At the RPBE level, triclinic WOF₄ (tungsten oxytetrafluoride) (space group P1̄, #2) (remark: it relaxed far from the starting structure) shows a volume of 22.7 A^3/atom. Measurements on WOF4 (C2/m) find a volume of 14.86 Å³/atom (diffraction). At the rVV10 level, trigonal MgBr₂ (magnesium bromide) (space group P3̄m1, #164) shows a formation energy of -1.51 eV atom⁻¹. Experiment gives it a formation enthalpy of -524 kJ/mol (298 K).